According to PET-OMAD-S (machine-learned potential), tetragonal ordered KLiSe<sub>0.25</sub>S<sub>0.25</sub>Te<sub>0.5</sub> in I4mm has a volume per atom of 25.7 Å3/atom. According to r²SCAN, orthorhombic VW<sub>3</sub>CN<sub>3</sub> in Pmm2 has a volume per atom of 9.8 Å3/atom. At the LDA level, orthorhombic ordered Ga<sub>0.75</sub>Al<sub>0.25</sub>Sb<sub>0.5</sub>As<sub>0.5</sub> in Fmm2 shows a volume per atom of 25.0 Å3/atom. According to LDA, B1 HfC has a volume per atom of 12.0 Å3/atom. According to MACE-MPA-0 (machine-learned potential), tetragonal Cu<sub>2</sub>HgSnS<sub>4</sub> in I-42m (-2.4% uniaxial strain along [100]) has a volume per atom of 21.9 Å3/atom. At the PBEsol level, A15 Mo<sub>3</sub>Ge in Pm-3n shows a volume per atom of 14.8 Å3/atom. According to PBEsol, monoclinic Sr<sub>2</sub>P<sub>2</sub>O<sub>7</sub> in C2/m has a volume per atom of 14.7 Å3/atom. In experiments on Sr2P2O7 (Pna21), the volume is 14.42 Å³/atom (diffraction). At the r²SCAN level, tetragonal Au<sub>2</sub>ZnGeTe<sub>4</sub> in I-4 shows a volume per atom of 29.9 Å3/atom. At the PBEsol level, HfTi2Pt4Sb4 in I-42m shows a volume per atom of 21.6 Å3/atom. According to HSE06+D3(BJ), monoclinic ZrPtS<sub>4</sub> in Cm has a volume per atom of 18.9 Å3/atom. According to PET-MAD-S 1.6 (machine-learned potential), TiO in P-62m (-0.8% biaxial strain in the (10-10) plane) has a volume per atom of 10.2 Å3/atom. Experiment gives unstrained TiO (Fm-3m) a volume of 9.11 Å³/atom (diffraction). At the r²SCAN level, tetragonal K<sub>2</sub>PCl<sub>5</sub> in I4mm shows a volume per atom of 28.1 Å3/atom. According to PBEsol, InGa5N6 in P3m1 has a volume per atom of 12.0 Å3/atom. According to vdW-DF-C09, monoclinic BaPbCdO<sub>2</sub>Br<sub>2</sub> in Cm has a volume per atom of 23.5 Å3/atom. According to MACE-MPA-0+D3(BJ) (machine-learned potential), orthorhombic AgSbTe<sub>2</sub> in Pnma has a volume per atom of 30.9 Å3/atom. Measurements on AgSbTe2 (P4/mmm) find a volume of 27.91 Å³/atom (293 K, diffraction). According to optPBE-vdW, hexagonal Fe<sub>3</sub>PbSn<sub>2</sub> in P6/mmm (remark: not the ground state) has a volume per atom of 18.9 Å3/atom. At the PBEsol level, orthorhombic Mn<sub>5</sub>FeAl<sub>3</sub> in Fmm2 shows a volume per atom of 11.1 Å3/atom. At the PET-OMat-S (machine-learned potential) level, trigonal ordered GaP<sub>0.5</sub>As<sub>0.25</sub>Sb<sub>0.25</sub> in P3m1 shows a volume per atom of 23.8 Å3/atom. According to LDA, CdZn3Te2Se2 in Pmm2 has a volume per atom of 25.7 Å3/atom. According to r2SCAN+SOC, CaPd3B in P4mm has a volume per atom of 15.6 Å3/atom. According to rVV10, trigonal HgB<sub>2</sub>C<sub>8</sub>N<sub>8</sub> in P-3m1 (-1.5% biaxial strain in the (0001) plane) has a volume per atom of 16.3 Å3/atom. According to r²SCAN, orthorhombic Hf<sub>2</sub>ZrMoN<sub>4</sub> in Pmmm has a volume per atom of 11.4 Å3/atom. At the MS-B86bl level, rhombohedral Y<sub>2</sub>CrN in R-3m (+3% biaxial strain in the (0001) plane) shows a volume per atom of 21.7 Å3/atom. According to PET-OMAD-S (machine-learned potential), trigonal ordered In<sub>0.25</sub>Ga<sub>0.75</sub>P<sub>0.25</sub>Sb<sub>0.75</sub> in P3m1 has a volume per atom of 27.7 Å3/atom. According to PET-OMat-S (machine-learned potential), tetragonal OsGa<sub>3</sub> in P4<sub>2</sub>/mnm (+2.4% biaxial strain in the (001) plane) has a volume per atom of 18.8 Å3/atom. At the r2SCAN+D3(BJ)-ATM level, hexagonal CdHfZn<sub>4</sub> in P6/mmm shows a volume per atom of 16.4 Å3/atom. At the r2SCAN+D3(BJ) level, CaZnSi in P4/nmm shows a volume per atom of 20.0 Å3/atom. According to MACE-MPA-0 (machine-learned potential), YNiCuSi2 in I-4m2 has a volume per atom of 15.6 Å3/atom. According to HSE06, HfZr2PtS8 in C2/m has a volume per atom of 22.4 Å3/atom. At the PBEsol level, HfTiAg in P4/nmm shows a volume per atom of 18.1 Å3/atom. According to HSE06, monoclinic Ta<sub>2</sub>Nb<sub>2</sub>Pt in Cm (+1.2% uniaxial strain along [010]) has a volume per atom of 17.4 Å3/atom. At the PET-OMat-S (machine-learned potential) level, Sc2Co5IrB4 in Cmmm shows a volume per atom of 10.8 Å3/atom.